DFT results

Task: estimate the GFN1-xTB (tight binding) result for titanium sulfide (TiS₂) (No. 205).
Answer: bulk elastic modulus 96 GPa
As measured, TiS2 (P-3m1) has a bulk modulus of 45.9 GPa (by x-ray diffraction under pressure).